Computed values

CuAlI3Br [Cm], at 0.5 GPa; LDA; CBM effective mass 0.56 m0
Al₂TaTi [P2/m, #10]; r2SCAN+rVV10; electronic density of states near the Fermi level (within about 0.2 eV) 0.814 states/eV per atom; ⟨vF⟩ 3.015 10⁵ m/s
Li₄O₄Ti [Cmcm, #63], under uniaxial strain of +1% in the [001] direction; PBE+U (remark: doubtful: the k-points may have missed a band edge, or a crossing of bands); CBM effective mass 2.21 m0
FePtNi6 [Pmm2]; MACE-MPA-0 (machine-learned potential); formation energy -0.05 eV atom⁻¹
Ga₂MnTi [Cmmm, #65], biaxially strained by +2.25% in the (001) plane, cell otherwise fixed; PBEsol; ⟨dNN⟩ 2.682 Å; minimum distance from Ga to its nearest neighbors 2.676 Å; distance from gallium to the furthest atom in its first coordination sphere 2.804 Å
ZrNb3Si2Ge2 [Pmm2]; PBEsol; electronic density of states near the Fermi level (within about 0.2 eV) 0.498 states/eV per atom
C₃GeSi₆ [Cm, #8], (001) biaxial strain, ε = +2%; PBE; calculated bandgap 0.00 eV
W4S5Se3 [Pm], Pm order with 18% unlike pairs; PBE+D3(BJ); formation energy -0.81 eV atom⁻¹
ordered Cd₀.₇₅Mg₀.₂₅S₀.₅Se₀.₅ [Cmm2, #35]; PBE; CBM effective mass 0.13 m0
CdI2-type Se₂Sn; PBE+D3(BJ); cell volume per atom 25.6 Å³/atom [lab value: volume 25.74 Å³/atom (diffraction)]
Ca₂O₆SnTi [Fm3̄m, #225]; PBEsol (remark: doubtful); CBM effective mass 2.01 m0
antifluorite K₂Se, (001) biaxial strain, ε = +1.5%; LDA; calculated lowest direct band-gap energy E_dir 2.026 eV
Ba₂CsI₂P [P6̄m2, #187]; MACE-MPA-0 (machine-learned potential) (remark: without LO-TO splitting); ω_max(Γ) 197 cm⁻¹
V2Fe3CoGa2 [R3m]; MACE-MPA-0 (machine-learned potential); formation energy -0.28 eV atom⁻¹
C₄Hf₃W [R3̄m, #166]; PBE; formation energy -0.76 eV atom⁻¹
MnP-type PdGe [Pnma]; PET-OMat-S (machine-learned potential); cell volume per atom 16.6 Å³/atom [lab value: volume 15.75 Å³/atom (diffraction)]
cubic perovskite Br₃GeRb; PBE; calculated lowest direct band-gap energy E_dir 0.649 eV
ordered In₀.₂₅Ga₀.₅Sc₀.₂₅N [P4̄2m, #111]; GLLB-SC; calculated lowest direct band-gap energy E_dir 3.229 eV
FeCo2Au4 [R-3m]; PET-OMat-S (machine-learned potential); elastic stiffness c44 34.26 GPa
VZrTiS6, sheet; LDA; work function 6.08 eV
ordered PbHf₀.₅Ti₀.₅O₃ [P4mm, #99]; PBEsol; mh* (harmonic average over directions) 0.537 m0
γ-HMnO₂ [P2₁/c, #14], under an applied pressure of 4 GPa; r²SCAN; cell volume per atom 8.1 Å³/atom [lab value: HMnO2 (P21/c) at ambient pressure: volume 8.45 Å³/atom (diffraction)]
Si; GW (G₀W₀@PBE); calculated bandgap 1.12 eV [lab value: band gap 1.12 eV (diamond structure)]
AuPdSb₄Sn₄ [C222, #21]; PBE; electronic density of states near the Fermi level (within about 0.2 eV) 0.475 states/eV per atom
BNiZn [Pmn2₁, #31]; PBEsol; cell volume per atom 10.5 Å³/atom
Sn2Ge3Si3 [Cm]; r²SCAN; electronic density of states near the Fermi level (within about 0.2 eV) 0.025 states/eV per atom
Ca₂ISb [P3m1, #156]; PBEsol; CBM effective mass 0.66 m0
Ga₂Th [I4₁/amd, #141], (001) biaxial strain, ε = -0.8%; PBEsol; cell volume per atom 21.3 Å³/atom [lab value: unstrained Ga2Th (I41/amd): volume 22.10 Å³/atom (diffraction)]
GaSeTeTl [Fmmm, #69]; PBE (remark: doubtful: the gap is so narrow that the bands may be inverted); CBM effective mass 0.49 m0
MgZn4O5 [C2/m], +0.75% uniaxial strain along [001]; PBEsol (remark: doubtful); mh* (harmonic average over directions) 0.875 m0
Co₃FeNi₃Pt [P4mm, #99]; PBE; lattice constant a 3.594 Å; c 7.221 Å; theoretical density 10.75 g/cm³; ⟨dNN⟩ 2.510 Å; minimum distance from Ni to its nearest neighbors 2.496 Å; distance from nickel to the furthest atom in its first coordination sphere 2.616 Å
HfRuSe4 [P4/mmm]; PW91; electronic density of states near the Fermi level (within about 0.2 eV) 0.357 states/eV per atom